formula & space group & system & functional & remark & theoretical minimum direct band gap [eV] & measured \\
\hline
WSSe & P3m1 & sheet, 2 layers & GGA-PBEsol & - & 1.208 & WSSe (alloy, P63/mmc): optical gap 1.77 eV (1 layer, micro-photoluminescence peak) \\
alpha-quartz silica(0001) slab & P3$_1$21 & 9.1 Å slab & DFT-LDA & - & 3.713 & bulk SiO2 (P42/mnm): optical gap 8.75 eV (single crystal, 290 K, optical absorption threshold) \\
GaAl3Sb4 & R3m & (11-20) surface, 10.9 Å film & GGA-PBEsol & - & 0.836 & - \\
ZnHgCdTe$_3$(11$\bar{2}$0) slab & P3m1 & 4.5 Å slab & HSEsol & - & 2.539 & - \\
rhombohedral indium oxide(0001) slab & - & 9.8 Å slab & PBE0@PBE & - & 3.398 & bulk In2O3 (cubic, Ia-3): band gap 2.8 eV (direct) \\
CoIn$_2$Na$_3$O$_6$(010) slab & C2/m & 14.1 Å slab & HSE & - & 2.959 & - \\
HfTiN2Cl2 & P21/m & - & HSE & - & 2.143 & - \\
Bi$_5$GaIn$_4$(100) slab & I$\bar{4}$m2 & 7.2 Å slab & r²SCAN & doubtful: the gap is so narrow that the bands may be crossed or inverted & 0.145 & - \\
AlGa$_2$As$_3$(010) slab & Imm2 & 18.1 Å slab & PBE+D3(BJ) & - & 1.175 & - \\
GeSi2 & P3m1 & (11-20) surface, 5.9 Å film, hydrogen-capped & HSE06@PBE & - & 2.157 & - \\
AlInSb$_2$(11$\bar{2}$0) slab & R3m & 9.1 Å slab & HSE06@PBE & - & 1.484 & - \\
PbSiGe$_2$(11$\bar{2}$0) slab & P3m1 & 10.4 Å slab & DFT-LDA & - & 0.393 & - \\
beta-silver telluride(010) slab & - & 6.6 Å slab & DFT-LDA & - & 0.486 & - \\
indium(I) chloride (InCl) & Cmcm & - & WC & - & 1.283 & - \\
zinc-blende cadmium selenide(110) slab & F$\bar{4}$3m & 11.0 Å slab & MS2 & - & 1.528 & bulk CdSe (zincblende, F-43m): band gap 1.7 eV (300 K) \\
Ga4AlSb5 & Imm2 & (100) surface, 8.7 Å film & r²SCAN & - & 0.889 & Al0.2Ga0.8Sb (alloy, F-43m): band gap 0.94 eV (300 K, cast ingot, p-type 8.6e17 to 2.8e18 cm-3, optical) \\